According to DFT-PBEsol, zincblende CdTe in F-43m, cubic (+1.2% [001] uniaxial strain) has a density of 5.872 g/cm3, an average nearest-neighbor distance ⟨dNN⟩ of 2.804 Å, a shortest Te–neighbor distance in the first coordination shell of 2.804 Å, a d_max from Te to its first coordination shell of 2.804 Å and a mean ε_trans of -0.479 %. Experimentally, unstrained CdTe (F-43m) has a density of 5.86 g/cm³ (300 K). According to DFT (r2SCAN), Pd2SnSi in Pmn21 has a density of 8.735 g/cm3, an average nearest-neighbor distance ⟨dNN⟩ of 2.540 Å, an a-axis lattice constant of 3.498 Å, a b-axis lattice constant of 6.226 Å, a lattice constant c of 6.278 Å and a ⟨d⟩ from the Pd site to its 9 NNs of 2.727 Å. At the PBE+D3(BJ) level, S3SeSnTi in P3m1, trigonal shows a density of 4.629 g/cm3, an average nearest-neighbor distance ⟨dNN⟩ of 2.554 Å, an a-axis lattice constant of 3.499 Å, a lattice constant c of 11.56 Å and a ⟨d⟩ from the Sn site to its 6 NNs of 2.653 Å. According to DFT-PBEsol, GeHfO4 in P-42_1m, tetragonal has a density of 8.018 g/cm3, an average nearest-neighbor distance ⟨dNN⟩ of 1.934 Å, an a-axis lattice constant of 4.614 Å, a lattice constant c of 6.130 Å and a ⟨d⟩ from the Hf site to its 6 NNs of 2.063 Å. According to DFT (r2SCAN), Bi3Br2Ca6Cl in P31m, trigonal has a density of 4.003 g/cm3, an average nearest-neighbor distance ⟨dNN⟩ of 2.976 Å, an a-axis lattice constant of 8.187 Å, a lattice constant c of 7.595 Å and a ⟨d⟩ from the Bi site to its 6 NNs of 3.146 Å. According to DFT-PBEsol, Ge2MnZn2 in Imm2, orthorhombic has a density of 6.593 g/cm3, an average nearest-neighbor distance ⟨dNN⟩ of 2.464 Å, an a-axis lattice constant of 4.141 Å, a b-axis lattice constant of 5.600 Å, a lattice constant c of 7.190 Å and a ⟨d⟩ from the Mn site to its 12 NNs of 2.782 Å. At the DFT-PBEsol level, Cd5O6Zn in P-3m1, trigonal shows a density of 8.031 g/cm3, an average nearest-neighbor distance ⟨dNN⟩ of 2.305 Å, an a-axis lattice constant of 3.271 Å, a lattice constant c of 16.14 Å and a ⟨d⟩ from the Cd site to its 6 NNs of 2.345 Å. At the DFT (r2SCAN) level, In6Se in R-3m, rhombohedral shows a density of 5.372 g/cm3, an average nearest-neighbor distance ⟨dNN⟩ of 2.681 Å, an a-axis lattice constant of 8.907 Å, a lattice constant c of 20.73 Å and a ⟨d⟩ from the Se site to its 3 NNs of 2.621 Å. At the DFT-PBE level, SiSn in P3m1, trigonal shows a density of 4.392 g/cm3, an average nearest-neighbor distance ⟨dNN⟩ of 2.543 Å, an a-axis lattice constant of 4.254 Å, a lattice constant c of 10.62 Å and a ⟨d⟩ from the Sn site to its 4 NNs of 2.726 Å. At the DFT (LDA) level, NW2 in I4_1/amd, tetragonal shows a density of 18.16 g/cm3, an a-axis lattice constant of 4.216 Å, a lattice constant c of 7.858 Å and a ⟨d⟩ from the W site to its 3 NNs of 2.100 Å. Measurements on NW2 (cubic, Fm-3m) find a density of 17.7 g/cm³. At the DFT-PBE level, Al2GaInSe6 in R3, rhombohedral shows a density of 5.197 g/cm3, an average nearest-neighbor distance ⟨dNN⟩ of 2.580 Å, an a-axis lattice constant of 6.638 Å, a lattice constant c of 17.89 Å and a ⟨d⟩ from the Se site to its 4 NNs of 2.655 Å. At the DFT-PBEsol level, stishovite (O2Si) in P4_2/mnm, tetragonal (under an applied pressure of 4 GPa) shows a density of 4.286 g/cm3, an average nearest-neighbor distance ⟨dNN⟩ of 1.762 Å and a smallest separation between any silicon atom and another atom of 1.762 Å. Experiment gives O2Si (stishovite, P42/mnm) at ambient pressure a density of 4.288 g/cm³. At the DFT-PBE level, GeO4Si in P-42_1m, tetragonal shows a density of 5.141 g/cm3, an average nearest-neighbor distance ⟨dNN⟩ of 1.804 Å, an a-axis lattice constant of 4.354 Å, a lattice constant c of 5.611 Å and a ⟨d⟩ from the Ge site to its 6 NNs of 1.900 Å. At the DFT-PBE level, InSc5N6 in R32 shows a density of 4.238 g/cm3, an average nearest-neighbor distance ⟨dNN⟩ of 2.156 Å, an a-axis lattice constant of 6.488 Å, a lattice constant c of 13.66 Å and a ⟨d⟩ from the Sc site to its 4 NNs of 2.177 Å. At the DFT-PBEsol level, CoMgO2 in P3m1, trigonal (remark: not the ground state) shows a density of 4.164 g/cm3, an average nearest-neighbor distance ⟨dNN⟩ of 1.947 Å, an a-axis lattice constant of 3.238 Å, a lattice constant c of 20.25 Å and a ⟨d⟩ from the Co site to its 4 NNs of 1.954 Å. At the DFT (r2SCAN) level, rock-salt AgBr in Fm-3m (started as P21/m) shows a density of 6.442 g/cm3, an average nearest-neighbor distance ⟨dNN⟩ of 2.892 Å, an a-axis lattice constant of 5.785 Å and a smallest separation between any silver atom and another atom of 2.892 Å. Experimentally, AgBr (Fm-3m) has a density of 6.4772 g/cm³ (bromargyrite, X-ray) and a = 5.78 Å (cubic). At the DFT-PBEsol level, spinel FeIn2S4 (+1.2% [001] uniaxial strain) shows a density of 4.731 g/cm3, an average nearest-neighbor distance ⟨dNN⟩ of 2.380 Å, a shortest Fe–neighbor distance in the first coordination shell of 2.285 Å, a d_max from Fe to its first coordination shell of 2.285 Å and a mean ε_trans of -0.422 %. Experiment gives unstrained FeIn2S4 (indite (thiospinel), Fd-3m) a density of 4.588 g/cm³ (calculated from X-ray cell). According to DFT-PBEsol, BiGeInSe4 in I-4m2, tetragonal has a density of 6.552 g/cm3, an average nearest-neighbor distance ⟨dNN⟩ of 2.700 Å, an a-axis lattice constant of 5.715 Å, a lattice constant c of 11.05 Å and a ⟨d⟩ from the In site to its 6 NNs of 2.803 Å. At the PBE+D3(BJ) level, SnTaTe4 in P2/m, monoclinic shows a density of 7.662 g/cm3, an average nearest-neighbor distance ⟨dNN⟩ of 2.819 Å, an a-axis lattice constant of 6.285 Å, a b-axis lattice constant of 3.768 Å, a lattice constant c of 7.426 Å and a β (conventional cell) of 93.41 degrees. According to DFT-PBE, AgHf2 in Cmcm, orthorhombic has a density of 12.54 g/cm3, an average nearest-neighbor distance ⟨dNN⟩ of 3.017 Å, an a-axis lattice constant of 4.233 Å, a b-axis lattice constant of 13.49 Å and a lattice constant c of 4.312 Å. According to DFT-PBE, half-Heusler BiErPt has a density of 12.18 g/cm3, an average nearest-neighbor distance ⟨dNN⟩ of 2.935 Å, an a-axis lattice constant of 6.779 Å and a ⟨d⟩ from the Er site to its 4 NNs of 2.935 Å. According to rev-vdW-DF2, S7SeSn3Ti in P3m1, trigonal has a density of 4.333 g/cm3, an average nearest-neighbor distance ⟨dNN⟩ of 2.566 Å, an a-axis lattice constant of 3.642 Å, a lattice constant c of 23.59 Å and a ⟨d⟩ from the Ti site to its 6 NNs of 2.481 Å. According to DFT-PBE, BiO3Sc in R3m, rhombohedral has a density of 6.644 g/cm3, an average nearest-neighbor distance ⟨dNN⟩ of 2.063 Å, an a-axis lattice constant of 5.884 Å, a lattice constant c of 7.549 Å and a ⟨d⟩ from the Sc site to its 6 NNs of 2.140 Å. At the DFT-PBE level, γ-Fe2O4Si ((001) in-plane biaxial strain of -3%) shows a density of 4.969 g/cm3, an average nearest-neighbor distance ⟨dNN⟩ of 1.771 Å, a shortest Si–neighbor distance in the first coordination shell of 1.650 Å, a d_max from Si to its first coordination shell of 1.650 Å and a lattice strain Δd/d0 of the (001) planes of 3.000 %. In the lab, unstrained Fe2O4Si (spinel, Fd-3m) shows a density of 4.85 g/cm³. At the DFT-PBE level, NV in P6_3/mmc, hexagonal shows a density of 6.299 g/cm3, an average nearest-neighbor distance ⟨dNN⟩ of 2.054 Å, an a-axis lattice constant of 2.770 Å, a lattice constant c of 5.153 Å and a smallest separation between any vanadium atom and another atom of 2.054 Å. When NV (Fm-3m) is measured, the density is 6 g/cm³. According to rVV10, S2SnZn in P-6m2, hexagonal has a density of 3.683 g/cm3, an average nearest-neighbor distance ⟨dNN⟩ of 2.455 Å, an a-axis lattice constant of 3.877 Å, a lattice constant c of 17.19 Å and a ⟨d⟩ from the Sn site to its 3 NNs of 2.655 Å. At the DFT-PBEsol level, Ge3IrLa in I4mm, tetragonal shows a density of 9.319 g/cm3, an average nearest-neighbor distance ⟨dNN⟩ of 2.579 Å, an a-axis lattice constant of 4.412 Å, a lattice constant c of 10.05 Å and a ⟨d⟩ from the Ir site to its 5 NNs of 2.435 Å. When Ge3IrLa (I4mm) is measured, a = 4.434 Å (single crystal, 300 K, single-crystal X-ray diffraction). According to DFT (r2SCAN), LaMg2O6Ta in P4/mmm, tetragonal has a density of 4.994 g/cm3, an average nearest-neighbor distance ⟨dNN⟩ of 2.205 Å, an a-axis lattice constant of 4.259 Å, a lattice constant c of 8.516 Å and a ⟨d⟩ from the La site to its 6 NNs of 2.206 Å. According to DFT-PBE, Hf2PbSi in Pmn2_1, orthorhombic has a density of 11.66 g/cm3, an average nearest-neighbor distance ⟨dNN⟩ of 2.722 Å, an a-axis lattice constant of 3.954 Å, a b-axis lattice constant of 7.483 Å, a lattice constant c of 5.701 Å and a mean first-shell distance ⟨R⟩ for the Hf site of 2.807 Å. At the DFT-PBEsol level, Nb7P8Ta in Fmm2, orthorhombic shows a density of 7.198 g/cm3, an average nearest-neighbor distance ⟨dNN⟩ of 2.522 Å, an a-axis lattice constant of 6.578 Å, a b-axis lattice constant of 13.29 Å, a lattice constant c of 11.39 Å and a ⟨d⟩ from the P site to its 6 NNs of 2.523 Å. At the DFT-PBE level, Fe7Ni in Im-3m, cubic (+1.5% [110] uniaxial strain) shows a density of 8.018 g/cm3, an average nearest-neighbor distance ⟨dNN⟩ of 2.461 Å, a shortest Fe–neighbor distance in the first coordination shell of 2.461 Å, a d_max from Fe to its first coordination shell of 2.485 Å and a mean ε_trans of -0.378 %. According to DFT-PBEsol, Ba2N2Zn in I4/mmm, tetragonal has a density of 5.610 g/cm3, an average nearest-neighbor distance ⟨dNN⟩ of 2.130 Å, an a-axis lattice constant of 4.123 Å, a lattice constant c of 12.81 Å and a ⟨d⟩ from the Ba site to its 5 NNs of 2.855 Å. As measured, Ba2N2Zn (I4/mmm) has a = 4.152, c = 13.055 Å (diffraction).